- HfTi3O8 (Immm), uniaxial strain ∥ [010]: -1%: DFT (PBE) a-axis lattice constant 6.626 Å, lattice parameter b 6.609 Å, c lattice constant 12.19 Å, crystal density 5.600 g/cm^3, mean nearest-neighbour distance 1.969 Å, shortest bond length from Hf to its first coordination sphere 2.065 Å
- GeBi2Se2Te2 (I-4m2), at 8 GPa: DFT (PBE) calculated band gap 0.00 eV
- Ge3Sn (C2/m), sheared by +4.5% between the [001] and [010] axes: DFT (PBEsol) mean nearest-neighbour distance 2.505 Å, shortest bond length from Ge to its first coordination sphere 2.442 Å, maximum first-shell Ge–neighbour separation r_max 2.622 Å
- Lu3ScS4 (Pm-3m): DFT (PBE) volume 19.1 Å³ per atom
- InLiO (P4/mmm): DFT (LDA) DOS near E_F (about ±0.2 eV) 0.146 states/eV per atom
- wurtzite aluminium arsenide (P63mc), -3.6% strain along the [11-20] axis, no transverse cell relaxation: DFT (PBEsol) static relative permittivity 11.3; vs experimental value: unstrained AlAs (zincblende, F-43m): static permittivity 10.06
- WSiC2 (P63mc), -3% equibiaxial strain in (0001): MACE-MPA-0 (machine-learned potential) lowest optical phonon frequency at Γ (imaginary shown as negative) 67.07 cm-1
- SnGe3O8 (Immm): PBE+D3(BJ) direction-averaged hole mass m_h (harmonic mean) 1.345 mₑ
- Mn3CoO4 (R-3m): MACE-MPA-0 (machine-learned potential) volume 11.3 Å³ per atom
- InGa3Sb4 (P-43m): DFT (PBEsol) (remark: doubtful: it includes the strain energy of another functional's geometry) formation energy from the elements -0.09 eV per atom
- CsLuS2 (P63/mmc), +3% equibiaxial strain in (0001): TPSS calculated minimum vertical band gap 2.967 eV
- ScBi2FeO6 (R3), +3% equibiaxial strain in (0001): SevenNet-l3i5 (machine-learned potential) volume 14.0 Å³ per atom
- Y2InN3 (Immm): DFT (PBE) (remark: without LO-TO splitting) highest Γ-point phonon frequency 495 cm-1
- Mg3Au (P63/mmc), -1.6% biaxial strain in the (0001) plane: DFT (PBE) DOS near E_F (about ±0.2 eV) 0.293 states/eV per atom, elastic strain energy 4.724 meV per atom, average in-plane normal stress (+ tensile, − compressive) -2.405 GPa
- ZrSnGe4Si2O16 (Cm), uniaxial strain ∥ [001]: -2.4%: DFT (r2SCAN) m_e* 0.35 mₑ
- niobium(IV) selenide, free-standing 2D crystal, in-plane strain: +2.4%, biaxial: PET-MAD-S 1.6 (machine-learned potential) (remark: without LO-TO splitting) highest Γ-point phonon frequency 269 cm-1
- Ba2MgF6 (P-3m1): DFT (PBE) volume 17.3 Å³ per atom
- BaTiO3 (Amm2), +2.4% biaxial strain in the (100) plane: SevenNet-l3i5 (machine-learned potential) volume 14.0 Å³ per atom; vs experimental value: unstrained BaTiO3 (Amm2): volume 12.85 Å³/atom (diffraction)
- Cs2SnPbI6 (P4/m): GW (G₀W₀@PBE) calculated band gap 1.60 eV; vs experimental value: Cs2SnPbI6 (alloy, Pnma): band gap 1.35 eV (film, optical absorption onset)
- Ba2ZrNbO6 (Fm-3m): DFT (PBE) lowest optical phonon frequency at Γ (imaginary shown as negative) 102.2 cm-1
- MgZnO2 (P-6m2): MACE-MPA-0+D3(BJ) (machine-learned potential) formation energy from the elements -2.20 eV per atom
- zincite (zinc monoxide): PET-MAD-S 1.6+D3(BJ) (machine-learned potential) lowest optical phonon frequency at Γ (imaginary shown as negative) 90.08 cm-1
- HfSiO4 (I41/amd): hybrid DFT (HSE06) calculated minimum vertical band gap 7.662 eV
- In3Ga5N8 (P3m1): DFT (PBE) (remark: doubtful: the gap is so narrow that the bands may be inverted) direction-averaged hole mass m_h (harmonic mean) 0.241 mₑ
- ScPb2TaO6 (Amm2): DFT (r2SCAN) volume 13.9 Å³ per atom
- ScYGaN3 (P3m1): GW (G₀W₀@PBE) calculated minimum vertical band gap 2.641 eV
- ScSbSe2Te (R3m), +1.5% uniaxial strain along [1-100]: DFT (LDA) volume 25.9 Å³ per atom
- Co2Ni2VSi3 (Pm): SevenNet-l3i5 (machine-learned potential) G_Hill 41.46 GPa, VRH-averaged elastic modulus E 115.4 GPa
- Cs2BaPbBr6 (P4/mmm): MACE-MPA-0+D3(BJ) (machine-learned potential) formation energy from the elements -1.89 eV per atom
- Hf2SnSiO8 (I-4m2), +2% biaxial strain in the (100) plane: DFT (r2SCAN) m_e* 0.60 mₑ
- yttrium orthoniobate (Cmmm): DFT (PBEsol) (remark: without LO-TO splitting) highest Γ-point phonon frequency 784 cm-1; vs experimental value: YNbO4 (M fergusonite (monoclinic), C2/c): highest zone-centre phonon 832 cm⁻¹ (Raman-active modes only, Raman spectroscopy)
- AgBiO2 (P63/mmc): HSEsol calculated minimum vertical band gap 2.659 eV